Calculated properties

With optB88-vdW, we obtain for a nanosheet of MoSeTe (remark: without LO-TO splitting) a highest Γ-point phonon frequency of 308 cm-1.
Calculations on CuBaTeF (space group #129) with DFT (PBEsol) yield a calculated minimum direct energy gap of 0.857 eV. In the lab, it shows a band gap of 2.3 eV (P4/nmm, 298 K, bulk).
With DFT (PBEsol), we obtain for open-framework silicon (Si24) (+3% (100) biaxial strain, out-of-plane dimension fixed) a direction-averaged hole mass m_h (harmonic mean) of 0.293 m_e, an energy relative to the unstrained structure of 23.89 meV/atom and a mean in-plane stress σ_∥ (positive = tensile) of 5.548 GPa. Measurements on unstrained Si (phase not stated) find a hole mass of 0.16 m_e (smallest effective mass).
With DFT (PBE), we obtain for CsLiH4SO5 (space group Cm) a minimum first-shell distance around Li of 1.953 Å and a maximum first-shell bond length around lithium of 1.996 Å.
With r2SCAN meta-GGA, we obtain for a nanosheet of ordered AlSe0.5S0.5 (biaxial strain ε_∥ = +1.5%) an ionization potential of 6.23 eV.
Calculations on MnNiGeSn (space group #216) with MS2 yield an average DOS within approximately ±0.2 eV of the Fermi level of 0.603 states/eV per atom, a ⟨v_F⟩ of 4.361 10⁵ m/s, a spin polarization P close to the Fermi level of -6.45 % and a largest atomic spin magnetic moment of 3.996 Bohr magnetons.
Calculations on TaSn2ScO6 (space group #25) with DFT (PBEsol) yield a calculated minimum direct energy gap of 2.141 eV.
With DFT (PBE), we obtain for AlScY2O6 (space group #123) (remark: doubtful: it includes the strain energy of another functional's geometry) a formation enthalpy of -3.08 eV atom⁻¹.
Calculations on ordered PbS0.5Te0.5 (space group #12) (under uniaxial strain of +1.5% in the [001] direction) with DFT (PBEsol) yield a direction-averaged hole mass m_h (harmonic mean) of 0.122 m_e, an energy relative to the unstrained structure of 1.094 meV/atom and a σ_uniaxial (tensile > 0) of 0.813 GPa.
With PBEsol0, we obtain for ordered CdSe0.8Te0.2 (space group #119) a calculated minimum direct energy gap of 1.767 eV. Measurements on CdSe0.8Te0.2 (alloy, P63mc) find a band gap of 1.56 eV (film, optical absorption).
With DFT (PBEsol), we obtain for Co2Ni (space group Cm) (+2% uniaxial strain along [001]) an average DOS within approximately ±0.2 eV of the Fermi level of 0.952 states/eV per atom, a spin polarization P close to the Fermi level of -68.60 %, a largest atomic spin magnetic moment of 1.630 Bohr magnetons, an energy relative to the unstrained structure of 3.341 meV/atom and a σ_uniaxial (tensile > 0) of 5.295 GPa.
With DFT-LDA, we obtain for pyrochlore indium germanate (+2% (001) biaxial strain) a calculated minimum direct energy gap of 1.227 eV. In the lab, unstrained In2Ge2O7 (C2/m) shows a band gap of 4.43 eV.
With DFT-LDA, we obtain for Cs2Ag2TiTe4 (space group P42/mcm) an average volume per atom of 33.3 Å³ per atom.
With DFT-LDA, we obtain for PdRb2Te2 (space group #71) (+3% (001) biaxial strain, out-of-plane dimension fixed) a calculated E_gap of 0.49 eV.
With DFT (PBE), we obtain for Zr3HfO8 (space group Amm2) (-1% uniaxial strain along [100]) a lattice parameter a of 3.579 Å, a lattice parameter b of 7.271 Å, a cell length c of 10.54 Å, a mass per unit volume of 7.021 g/cm^3, a mean distance to the closest neighbouring atom of 2.070 Å and a minimum first-shell distance around Zr of 2.069 Å.
With DFT (PBEsol), we obtain for MgZn5Se6 (space group Pmm2) a calculated E_gap of 1.39 eV.
Calculations on SnZr2Ba3O9 (space group #123) with DFT (PBEsol) yield a mass per unit volume of 6.573 g/cm^3, a mean distance to the closest neighbouring atom of 2.245 Å, a lattice parameter a of 4.172 Å, a cell length c of 12.44 Å and an average distance from the Zr site to its 6 nearest neighbors of 2.087 Å.
With r2SCAN meta-GGA, we obtain for GaY3O6 (space group #146) a calculated minimum direct energy gap of 4.804 eV. Experimentally, GaY3O6 (Cmc21) has a band gap of 5.49 eV (powder, UV-visible absorption).
Calculations on wurtzite gallium(III) phosphide (+0.75% (0001) biaxial strain) with r2SCAN meta-GGA yield a calculated minimum direct energy gap of 1.607 eV. In experiments on GaP (P63mc), the band gap is 2.19 eV (nanostructure, film, 10 K, photoluminescence excitation).
Calculations on ordered Ba0.5Ca0.5O (space group #187) with DFT (PBEsol) yield a lowest zone-center optical phonon frequency (negative if imaginary) of 124.7 cm-1 and a mean high-frequency relative permittivity of 4.529.
With PBE+D3(BJ), we obtain for GaB3N3P (space group #156) a mass per unit volume of 3.376 g/cm^3, a mean distance to the closest neighbouring atom of 1.695 Å, a lattice parameter a of 2.831 Å, a cell length c of 12.41 Å and an average distance from the Ga site to its 3 nearest neighbors of 1.775 Å.
With DFT (PBEsol), we obtain for Mn3CoLi2O8 (space group #160) (-1% (0001) biaxial strain) a largest atomic spin magnetic moment of 2.347 Bohr magnetons, an energy relative to the unstrained structure of 2.014 meV/atom and a mean in-plane stress σ_∥ (positive = tensile) of -3.302 GPa.
With GFN1-xTB (tight binding), we obtain for GeSi2N4 (space group #6) (under uniaxial strain of -0.8% in the [100] direction) an energy relative to the unstrained structure of 0.352 meV/atom and a σ_uniaxial (tensile > 0) of -1.196 GPa.
Calculations on Mg2SnGeO6 (space group R3) (+0.5% biaxial strain in the (0001) plane) with MACE-MPA-0 (machine-learned potential) yield an average volume per atom of 11.0 Å³ per atom.
Calculations on cubic SZO (7.5 GPa) with DFT (PBE) yield a calculated minimum direct energy gap of 3.680 eV.
Calculations on Bi7Pt4Sb (space group #146) (+1.6% (0001) biaxial strain) with DFT (PBEsol) yield a lattice parameter a of 9.543 Å, a cell length c of 11.53 Å, a mass per unit volume of 12.96 g/cm^3, a mean distance to the closest neighbouring atom of 2.759 Å, a minimum first-shell distance around Sb of 2.711 Å and a maximum first-shell bond length around antimony of 2.973 Å.
Calculations on TiSiO4 (space group P63mc) (-0.5% biaxial strain in the (0001) plane) with DFT (PBEsol) yield an energy relative to the unstrained structure of 0.568 meV/atom and a mean in-plane stress σ_∥ (positive = tensile) of -0.723 GPa.
Calculations on τ-boride Co21Hf2B6 with DFT (PBE) yield a lattice parameter a of 10.54 Å. In experiments on Co21Hf2B6 (Fm-3m), a = 10.574 Å (Cr23C6 type (tau)).
With GFN1-xTB (tight binding), we obtain for Mo2W2S7Se (space group #6) (under uniaxial strain of -2% in the [010] direction) an average volume per atom of 17.3 Å³ per atom.
With DFT (PBE), we obtain for TaNbN2 (space group Imm2) an average volume per atom of 10.9 Å³ per atom.
Calculations on B4 magnesia (+3% [11-20]/[1-100] shear strain) with DFT (PBEsol) yield a mean distance to the closest neighbouring atom of 1.972 Å, a minimum first-shell distance around Mg of 1.972 Å and a maximum first-shell bond length around magnesium of 1.993 Å.
With r2SCAN meta-GGA, we obtain for Ta3NbO10 (space group Pm) (+3.6% biaxial strain in the (001) plane, other dimensions held) (remark: doubtful) a direction-averaged hole mass m_h (harmonic mean) of 5.225 m_e.